DFT results

When InAlSb2 (space group R3m) (at 8 GPa) is calculated with GGA-PBE, the mean atomic volume is 28.8 Å³ per atom.
When Al1 As3 In2 (space group P3m1) ([11̄00] axis strained uniaxially by -2%) is calculated with GW (G0W0 from PBE), the computed direct gap Eg,dir is 0.748 eV.
We ran HSE on As2 Br3 Ca6 Cl3 (space group Pmmm) and found that its computed electronic band gap is 2.51 eV.
We ran r²SCAN on In4 N1 P2 Sb1 (space group R3m) (+1% equibiaxial strain in (0001)) and found that its strain perpendicular to the (0001) plane is -0.621 %.
We ran GGA-PBE on Co3 F4 O2 (space group Pmn2₁) (remark: not the ground state) and found that its largest local magnetic moment (spin contribution) is 2.527 μB.
We ran HSE on Gd2 O1 Se2 (space group Pnma) and found that its computed electronic band gap is 2.31 eV.
We ran PBE+D2 on CuO (space group P42/mmc) (+4.5% biaxial strain in the (100) plane, other dimensions held) and found that its computed electronic band gap is 0.00 eV.
We ran GGA-PBE on TaWC2 (space group P3m1) (-2.4% uniaxial strain along [1-100]) and found that its mean ε_trans is 0.933 %.
We ran DFT-LDA on Hf2NbCr2N5 (space group R3m) (-3% biaxial strain in the (0001) plane) and found that its unit-cell edge length a is 2.974 Å, its c-axis lattice parameter is 37.08 Å, its theoretical density is 10.94 g/cm3, its average nearest-neighbor distance is 2.092 Å, its minimum distance from Hf to its nearest neighbors is 2.170 Å and its distance from hafnium to the furthest atom in its first coordination sphere is 2.197 Å.
We ran PBE+D3(BJ) on alpha-SnO (-1.6% equibiaxial strain in (001)) and found that its lowest q = 0 optical phonon frequency ν_opt (minus sign if imaginary) is 113.9 cm^-1.
When Mg2 Se1 Te3 Zn2 (space group Fmm2) is calculated with PET-OMAD-S (machine-learned potential), the bulk modulus B0 is 43 GPa.
We ran GGA-PBEsol on Co3 Ga1 Ge1 Mn3 (space group P4mm) ([001] axis strained uniaxially by -1%) and found that its unit-cell edge length a is 3.828 Å, its c-axis lattice parameter is 6.221 Å, its theoretical density is 8.818 g/cm3, its average nearest-neighbor distance is 2.428 Å, its minimum distance from Co to its nearest neighbors is 2.415 Å and its distance from cobalt to the furthest atom in its first coordination sphere is 2.709 Å.
We ran DFT-LDA on Ni1 Si2 (space group I4/mcm) (+2.4% equibiaxial strain in (001)) and found that its computed electronic band gap is 0.00 eV.
When O1 P1 Te2 Y2 (space group P3̄m1) is calculated with MACE-MPA-0 (machine-learned potential) (remark: without LO-TO splitting), the maximum zone-center phonon frequency (no LO-TO splitting) is 240 cm^-1.
We ran r²SCAN on As2 Ce1 In2 (space group P3̄m1) (remark: doubtful: it includes the strain energy of another functional's geometry) and found that its E_form is -0.51 eV/atom.
When GaNbO4 (space group P-4m2) is calculated with AM05, the mean atomic volume is 10.2 Å³ per atom. Experimentally, GaNbO4 (C2) has a volume of 12.59 Å³/atom (diffraction).